Q: What does DFT-PBEsol give for tetragonal Bi2FeAlO6 in P4/mmm (at 4.5 GPa)?
A: The calculated band gap is 0.00 eV.

Task: estimate the DFT-r2SCAN result for monoclinic Ca2SiN2Cl2 in C2/m (at 2 GPa).
Answer: calculated band gap 3.41 eV

Q: What does SCAN give for Ga2NAs in P3m1 (+1% biaxial strain in the (10-10) plane, other dimensions held)?
A: The calculated band gap is 0.00 eV.

Task: estimate the HSE06@PBE result for monoclinic Sn3GeSe8 in P2/m.
Answer: calculated band gap 0.61 eV

Q: What does HSE06@PBE give for monoclinic SiCO4 in P2 (+4.5% biaxial strain in the (001) plane)?
A: The calculated band gap is 8.09 eV.

Task: estimate the HSE06@PBE result for orthorhombic Pb2ZrSnO6 in Amm2 (-2.25% biaxial strain in the (100) plane).
Answer: calculated band gap 3.31 eV

Task: estimate the SCAN result for cubic Pb2HfZrO6 in Fm-3m.
Answer: calculated band gap 2.74 eV

Q: What does GW (G₀W₀@PBEsol) give for gamma-CuI?
A: The calculated band gap is 2.14 eV.
Measurements on it find a band gap of 3.1 eV (zincblende).

Task: estimate the DFT-r2SCAN result for orthorhombic LiNiP in Pnma.
Answer: calculated band gap 0.00 eV

Task: estimate the PBE+D3 result for rhombohedral Pb3ZnS4 in R-3m (at 6 GPa).
Answer: calculated band gap 0.00 eV

Task: estimate the DFT (LDA) result for monoclinic Mo4S3Se5 in Pm (+1% uniaxial strain along [100]).
Answer: calculated band gap 0.65 eV

Task: estimate the DFT-PBEsol result for trigonal GaAl2PAs2 in P3m1 (at 3 GPa).
Answer: calculated band gap 1.14 eV

Task: estimate the DFT-PBEsol result for CsLaNb2O7 in P4/mmm (+2.25% uniaxial strain along [001]).
Answer: calculated band gap 1.62 eV

Task: estimate the DFT-PBE result for tetragonal CaYPS in P4/mmm (-0.8% biaxial strain in the (100) plane).
Answer: calculated band gap 0.00 eV

Task: estimate the HSE06@PBE result for trigonal MgCd3S2Se2 in P3m1.
Answer: calculated band gap 1.77 eV

Task: estimate the DFT (LDA) result for monoclinic GaScO3 in C2/m (on the lattice of GaAlO3).
Answer: calculated band gap 3.52 eV

Q: What does GLLB-SC give for wurtzite ZnSe?
A: The calculated band gap is 2.16 eV.
Experimentally, it has a band gap of 2.8 eV (wurtzite, 300 K, direct).

Task: estimate the r²SCAN+rVV10 result for tetragonal Pb2TiSnO6 in P4mm (+2% uniaxial strain along [110]).
Answer: calculated band gap 1.66 eV

Q: What does HSE06@PBE give for monoclinic In3AlN4 in C2/m (+2% uniaxial strain along [001])?
A: The calculated band gap is 1.49 eV.

Task: estimate the DFT-PBE result for rhombohedral CdGePAs in R3m.
Answer: calculated band gap 0.00 eV

Task: estimate the DFT-HSE06 result for cubic perovskite CsSnBr3.
Answer: calculated band gap 1.25 eV

Q: What does DFT-r2SCAN give for hexagonal AcN in P63mc?
A: The calculated band gap is 0.32 eV.

Task: estimate the WC result for tetragonal AuCu2AsS4 in P-42m.
Answer: calculated band gap 0.00 eV

Q: What does DFT-PBE give for tetragonal TiWCo6 in P4/mmm?
A: The calculated band gap is 0.00 eV.

Task: estimate the DFT (LDA) result for hexagonal TaNb2N3 in P-6m2.
Answer: calculated band gap 0.00 eV

Task: estimate the DFT-PBE result for rhombohedral La3YO6 in R-3.
Answer: calculated band gap 3.87 eV

Q: What does SCAN give for tetragonal AgAu2N in P4/mmm (remark: doubtful: so small a gap may close between the k-points)?
A: The calculated band gap is 0.03 eV.

Task: estimate the PBE+D4 result for β-K2SO4-type Ba2SiO4.
Answer: calculated band gap 4.99 eV

Task: estimate the optB88-vdW result for trigonal Zr4Al2CN in P-3m1 (+1.2% biaxial strain in the (0001) plane).
Answer: calculated band gap 0.00 eV

Task: estimate the rev-vdW-DF2 result for monoclinic Ge2SSe in P21/m (+3.6% biaxial strain in the (001) plane, other dimensions held).
Answer: calculated band gap 1.08 eV
When unstrained Ge2SSe (alloy, Pnma) is measured, the band gap is 1.28 eV (optical absorption).

Task: estimate the DFT-PBEsol result for Na2KTlF6 in Fm-3m.
Answer: calculated band gap 3.42 eV

Task: estimate the HSE06@PBE result for a free-standing 2D crystal of InBr3.
Answer: calculated band gap 4.15 eV